Simulation summary

InLiPCl [R3m, #160], under 2 GPa
functional: CHGNet 0.3.0+D3(BJ) (machine-learned potential)
min. optical phonon freq. at Γ (imag. as negative): 43.01 1/cm

Cd2Na4CS2 [P4/mmm, #123]
functional: GGA-PBE
E_f: -0.08 eV per atom

WMoSeTe3 [Pm], -1% biaxial strain in the (001) plane
functional: PBE+D3(BJ)
largest Mo–ligand distance in the first coordination shell: 2.916 Å
out-of-plane strain ε⊥ for the (001) orientation: 1.765 %

Sn2Co2CuAg3 [P-4m2, #115]
functional: PET-OMat-S (machine-learned potential)
compression modulus: 100 GPa

NbCd2 [Fddd, #70]
functional: PET-OMat-S (machine-learned potential)
E_f: 0.37 eV per atom

WTaS2Te2 [Cm, #8]
functional: optB88-vdW
remark: doubtful: it includes the strain energy of another functional's geometry
E_f: -0.60 eV per atom

La2TiMnO6 [P4/mmm]
functional: r²SCAN
magnetic moment per atom: 0.38 μ_B/atom

AlB4N3Sb2 [Cm, #8]
functional: r2SCAN+D3(BJ)
mean radius of the first coordination shell around the antimony site: 2.115 Å

KNbO2S [P4mm]
functional: GGA-PBEsol
remark: doubtful
directional harmonic mean hole mass ⟨1/mh*⟩⁻¹: 1.336 m0

Fe3Co2Ni [P4/mmm]
functional: r²SCAN
magnetic moment per atom: 2.19 μ_B/atom

YLi2 [Fd-3m, #227], cell parameters taken from Li2Ca
functional: LDA
Poisson's ratio (Voigt–Reuss–Hill average): 0.287
isotropic aggregate VP: 3.396 km/s
isotropic aggregate VS: 1.854 km/s
Debye temperature (elastic): 209.0 K

Pb2SSe [R-3m, #166]
functional: MACE-MPA-0 (machine-learned potential)
V/N: 28.7 Å³/atom

Al2BiLaO6 [P4/nbm, #125]
functional: r²SCAN
E_f: -2.98 eV per atom

Ir2NbHfO8 [C2/m, #12], +2% [001] uniaxial strain, lateral dimensions fixed
functional: GGA-PBE
average nearest-neighbor distance: 2.031 Å
min. O–1NN distance: 2.008 Å
largest O–ligand distance in the first coordination shell: 2.117 Å

NbP [I4_1md, #109], (001) in-plane biaxial strain of -0.8%
functional: GGA-PBEsol
remark: without LO-TO splitting
ω_max(Γ): 392 1/cm
measured: unstrained NbP (I41md): highest zone-centre phonon 391 cm⁻¹ (single crystal, Raman at room temperature)

AgBePt2 [Fm-3m, #225]
functional: optB88-vdW
V/N: 14.6 Å³/atom